Calculated properties

vdW-DF-cx run on WTa3Si2Ge2 [Pm] (remark: doubtful: it includes the strain energy of another functional's geometry) finished: formation energy = -0.15 eV/atom
MACE-MPA-0 (machine-learned potential) run on ZrMoN2 [P4/mmm] finished: mean atomic volume = 11.3 Å³/atom
PBEsol run on ordered In0.5Ga0.5As0.5Sb0.5 [R3m] finished: lattice constant a = 4.314 angstrom, unit cell dimension c = 21.11 angstrom, ρ = 5.580 g/cm^3, mean nearest-neighbor separation = 2.547 angstrom, shortest center-to-vertex distance in the Sb coordination polyhedron = 2.643 angstrom, longest Sb bond length in the first coordination shell = 2.822 angstrom
PBE run on B2AsSb [P3m1], biaxial ε_∥ = -0.8%, (0001) plane (remark: without LO-TO splitting) finished: top zone-centre optical mode = 658 cm⁻¹
PBEsol run on MgMn6Sn6 [P6/mmm] (remark: doubtful: the average over energy may be far from the value at the Fermi level itself, and can even change the other way) finished: DOS near E_F (about ±0.4 eV) = 0.603 states/eV per atom, spin polarization P close to the Fermi level = -29.62 %
PBEsol run on NiSi2 [Fm-3m] finished: Fermi-level density of states = 0.296 states/eV per atom, average Fermi velocity = 6.707 10⁵ m/s, Voigt–Reuss–Hill shear modulus = 52.24 GPa, Young's modulus E in the Hill approximation = 141.2 GPa, C11 = 198.6 GPa, C12 = 138.7 GPa
RPBE run on Cu3Ag3Sn2 [R3m] (remark: doubtful: it includes the strain energy of another functional's geometry) finished: formation energy = 0.11 eV/atom
vdW-DF-cx run on zinc-blende Sn0.5Ge0.5 (remark: without LO-TO splitting) finished: top zone-centre optical mode = 233 cm⁻¹
r2SCAN+D3(BJ) run on alpha-Sb2O3, biaxial ε_∥ = +1%, (001) plane (remark: doubtful) finished: reciprocal of the direction-averaged inverse hole effective mass = 2.035 mₑ
PBE+U run on tetragonal perovskite BaTiO3, lattice parameters set to PbTiO3 values finished: one-third of the trace of the high-frequency dielectric tensor = 5.470, directionally averaged long-wavelength refractive index = 2.339, Δn (n_e − n_o) = -0.125 [measured: unstrained BaTiO3 (P4mm): electronic permittivity = 5.4, refractive index = 2.4 (average index); unstrained BaTiO3 (tetragonal, P4mm): size of the birefringence = 0.055 (single crystal, at 589 nm, 298 K)]
PBE run on Sc3Ga2AlN6 [P3m1], biaxial ε_∥ = -1.5%, (0001) plane finished: ε_⊥ (normal to the (0001) plane) = 1.418 %
PBEsol+D3(BJ) run on zinc-blende InAs [F-43m], +2.4% biaxial strain in the (111) plane, other dimensions held finished: strain energy E_s = 13.76 meV per atom, mean in-plane normal stress in the tension-positive convention = 3.095 GPa
PBE run on Sb2AlAs3 [P3m1] (remark: without LO-TO splitting) finished: top zone-centre optical mode = 385 cm⁻¹
PBEsol run on Pd2SeTe, sheet finished: DOS near E_F (about ±0.2 eV) = 1.015 states/eV per atom, in-plane ⟨Y_2D⟩ = 22.21 N/m
LDA run on Ga2PAs [P3m1], +1.5% biaxial strain in the (0001) plane finished: mean atomic volume = 21.4 Å³/atom
rigid-ion Morse (force field) run on ordered Sn0.25Ge0.25Si0.5O2 [P2/m], biaxial ε_∥ = +2.4%, (001) plane finished: strain energy E_s = 15.10 meV per atom, mean in-plane normal stress in the tension-positive convention = 10.37 GPa
SevenNet-0 (machine-learned potential) run on Ti2MoN3 [P-3m1] finished: Voigt–Reuss–Hill shear modulus = 90.96 GPa, Young's modulus E in the Hill approximation = 247.2 GPa, C11 = 406.9 GPa, C12 = 211.0 GPa, C13 = 249.6 GPa, C33 = 390.2 GPa
rigid-ion Morse (force field) run on Ruddlesden-Popper Sr2TiO4 [I4/mmm], at a pressure of 5 GPa finished: lowest optical-branch frequency at the BZ center (negative for an imaginary mode) = 114.6 cm⁻¹
LDA run on Mo2TaNbO8 [Cmm2], -1.5% biaxial strain in the (001) plane finished: longest O bond length in the first coordination shell = 2.079 angstrom, ε_⊥ (normal to the (001) plane) = 2.408 %
PBE run on cubic CdF2 finished: mean atomic volume = 13.8 Å³/atom [measured: volume = 13.03 Å³/atom (diffraction)]
PBE run on MgSiN2 [R3m], +3% biaxial (0001) strain at constant perpendicular cell length finished: lowest optical-branch frequency at the BZ center (negative for an imaginary mode) = 212.3 cm⁻¹
PBEsol run on ScAl [Fd-3m] finished: mean atomic volume = 19.0 Å³/atom
GFN1-xTB (tight binding) run on NbWS2Se2, 2D sheet, +1.5% equibiaxial in-plane strain finished: DOS near E_F (about ±0.2 eV) = 0.801 states/eV per atom, strain energy E_s = 4.297 meV per atom, average in-plane stress σ_2D (+ tensile, − compressive) = 1.313 N/m
GFN1-xTB (tight binding) run on ordered Sn0.1Si0.4Ge0.5 [I-4], uniaxial strain ∥ [100]: -1% finished: mean atomic volume = 23.8 Å³/atom